Calculated properties

compound  symmetry  case  method  result  measured
Sn4GeS3Te2(010)  R3m, no. 160  8.3 Å slab  HSE  calculated smallest direct gap 1.352 eV  -
rocksalt RbH  -  -  GGA-PBEsol  energy of formation -0.20 eV per atom  formation enthalpy -0.271 eV/atom (powder, tabulated standard enthalpy of formation)
In3AlO6  R3  -  r2SCAN+rVV10  energy of formation -2.22 eV per atom  -
Al2NP  R-3m  S substituting for P, 1 in 7  GGA-PBE  density of states within about 0.4 eV of the Fermi level 0.197 states/eV per atom  -